DFT results

| Formula | Symmetry | Case | Theory | Remark | Result | experimental value |
|---|---|---|---|---|---|---|
| PbTiCSn | P3m1 | - | r2SCAN | - | electronic density of states near the Fermi level (within about 0.2 eV) 0.561 states/eV per atom; average Fermi velocity 2.848 10⁵ m/s | - |
| orthorhombic MnGeO4 | Cmmm, No. 65 | - | MACE-MPA-0 (machine-learned potential) | - | isotropic shear modulus μ (Hill approximation) 107.9 GPa; VRH Young's modulus 270.0 GPa | - |
| rhombohedral ordered W0.5Mo0.5S2 | R3m, No. 160 | -2.4% biaxial strain in the (0001) plane | MACE-MPA-0+D3(BJ) (machine-learned potential) | - | ΔE vs. the undeformed cell 24.43 meV atom⁻¹; mean in-plane normal stress in the tension-positive convention -9.791 GPa | - |
| Cu2O | Pn-3m | +4.5% biaxial strain in the (001) plane, other dimensions held | GW (G₀W₀@LDA) | - | calculated E_gap 1.10 eV | unstrained Cu2O (cuprite, Pn-3m): band gap = 2.17 eV |
| orthorhombic CoPdGe2 | Pmn21, No. 31 | -1.5% uniaxial strain along [100] | rSCAN | - | electronic density of states near the Fermi level (within about 0.2 eV) 0.353 states/eV per atom; ΔE vs. the undeformed cell 0.800 meV atom⁻¹; uniaxial tensile stress (negative in compression) -0.994 GPa | - |
| Sm3Co4Sn2As2 | Immm | - | PBE | - | volume per atom 18.9 Å³/atom | - |
| TiSnS4 | P-3m1 | - | PBE+D3(BJ) | - | a 3.530 angstrom; c 11.36 angstrom; mass density 3.995 g/cm3; mean nearest-neighbor separation 2.497 angstrom; shortest S–neighbor distance in the first coordination shell 2.449 angstrom; distance from S to its farthest first-shell neighbor 2.546 angstrom | - |
| rhombohedral ordered In0.5Al0.5ScO3 | R3, No. 146 | +1.5% biaxial strain in the (0001) plane, other dimensions held | LDA | - | ΔE vs. the undeformed cell 7.601 meV atom⁻¹; mean in-plane normal stress in the tension-positive convention 7.393 GPa | - |
| rock-salt LaTe | Fm-3m | - | LDA | - | heat of formation -1.63 eV per atom | formation enthalpy = -279.2 kJ/mol, or -1.447 eV/atom (298 K, Knudsen effusion mass spectrometry) |
| delta-TaN | Fm-3m | - | PBE | - | volume per atom 10.8 Å³/atom | TaN (P6/mmm): volume = 11.31 Å³/atom (diffraction) |
| monoclinic SnC2O6 | C2, No. 5 | - | PBEsol | - | volume per atom 9.9 Å³/atom | - |
| LiCaN | Pnma | -2% biaxial strain in the (001) plane | PBEsol | without LO-TO splitting | highest-frequency Γ mode without LO–TO splitting 666 cm-1 | - |
| tetragonal LaMoN3 | P4mm, No. 99 | - | PET-OMat-S (machine-learned potential) | - | volume per atom 13.9 Å³/atom | - |
| monoclinic Ga2Al2SnO8 | C2/m, No. 12 | +3% uniaxial strain along [001] | mBJ | doubtful | harmonic mean of the directional hole effective masses 3.158 m₀ | - |
| Sn2GeSe6 | - | 2D slab, +6% biaxial strain in its plane | TPSS | - | ionization energy 6.43 eV | - |
| 2H-CuInO2 | P63/mmc | +3.6% biaxial strain in the (0001) plane | PBE+D3(BJ) | - | ΔE vs. the undeformed cell 18.25 meV atom⁻¹; mean in-plane normal stress in the tension-positive convention 5.468 GPa | - |
| hexagonal CsTaSe3 | P63mc, No. 186 | - | PBEsol | - | heat of formation -0.97 eV per atom | - |
| orthorhombic Pb2TiSnO6 | Amm2, No. 38 | - | PBEsol | - | a 3.995 angstrom; unit-cell edge length b 7.966 angstrom; c 8.236 angstrom; mass density 8.579 g/cm3; mean nearest-neighbor separation 2.045 angstrom | - |
| Ba2ZrTiO6 | Fm-3m | +1.5% biaxial strain in the (001) plane, other dimensions held | B3LYP | - | calculated lowest direct band-gap energy E_dir 4.106 eV | - |
| tetragonal ordered Ta0.5Nb0.5Ru | I4/mmm, No. 139 | at 5 GPa | PET-MAD-S 1.6 (machine-learned potential) | doubtful: it relaxed to a cell whose proportions differ from the given one's by over 8% | volume per atom 15.4 Å³/atom | - |
| hexagonal TaMo3Te8 | P-6m2, No. 187 | - | PBE+SOC | doubtful | electronic density of states near the Fermi level (within about 0.4 eV) 0.252 states/eV per atom | - |
| K2PtCl6-type Rb2MoCl6 | - | - | r2SCAN | - | heat of formation -1.72 eV per atom | formation enthalpy = -1479 kJ/mol (single crystal, 298 K) |
| cubic perovskite SrNbO3 | - | +2.4% biaxial strain in the (001) plane, other dimensions held | PBE | - | mean nearest-neighbor separation 2.226 angstrom; shortest Sr–neighbor distance in the first coordination shell 2.907 angstrom; distance from Sr to its farthest first-shell neighbor 2.941 angstrom | - |
| tetragonal K3CrF7 | P4/mbm, No. 127 | - | revPBE | - | maximum atom-resolved spin moment 1.850 Bohr magnetons | - |
| triclinic VCo6PO12 | P1, No. 1 | - | PBE+U | - | magnetic moment per atom 0.80 μB/atom | - |
| trigonal In2AlP2As | P3m1, No. 156 | on the lattice of Ga2AlP2As | PET-MAD-S 1.6 (machine-learned potential) | - | stiffness matrix element C44 25.49 GPa | - |
| rhombohedral ZnHfO3 | R3c, No. 161 | - | SevenNet-l3i5 (machine-learned potential) | - | stiffness matrix element C44 70.02 GPa; Poisson's ratio ν_H in the Hill approximation 0.287; aggregate compressional wave velocity V_P 5.457 km s⁻¹; transverse elastic wave velocity in the polycrystal 2.981 km s⁻¹; Debye temperature derived from elastic moduli 433.6 K | - |
| tetragonal AlSiGeTaO8 | I-4m2, No. 119 | +0.5% biaxial strain in the (001) plane | GLLB-SC | - | electron effective mass m* 1.25 m₀ | - |
| NbWMo2 | Pm | +2% biaxial strain in the (001) plane | PET-OMAD-S (machine-learned potential) | - | ΔE vs. the undeformed cell 12.92 meV atom⁻¹; mean in-plane normal stress in the tension-positive convention 6.498 GPa | - |
| monoclinic SnWO5 | Pm, No. 6 | -2.4% uniaxial strain along [001] | SevenNet-l3i5 (machine-learned potential) | - | volume per atom 14.1 Å³/atom | - |
| TiRh | P4/mmm | +1.2% biaxial strain in the (001) plane | r2SCAN | - | volume per atom 14.9 Å³/atom | unstrained TiRh (P4/mmm): volume = 14.60 Å³/atom (diffraction) |
| B2 cobalt aluminide | Pm-3m, No. 221 | - | EAM (force field) | - | aggregate compressional wave velocity V_P 5.613 km s⁻¹; transverse elastic wave velocity in the polycrystal 2.358 km s⁻¹; Debye temperature derived from elastic moduli 337.0 K | Debye temperature = 630 K (calorimetric, adiabatic low-temperature calorimetry) |